crystal  space group  functional  bulk elastic modulus [GPa]  expt.
Hf3TeS5  #157  r²SCAN+rVV10  32  -
Sr2IrO4  P-62m  DFT (r2SCAN)  131  Sr2IrO4 (I41/acd): bulk modulus 162 GPa (20 K, synchrotron powder XRD in a diamond anvil cell with helium)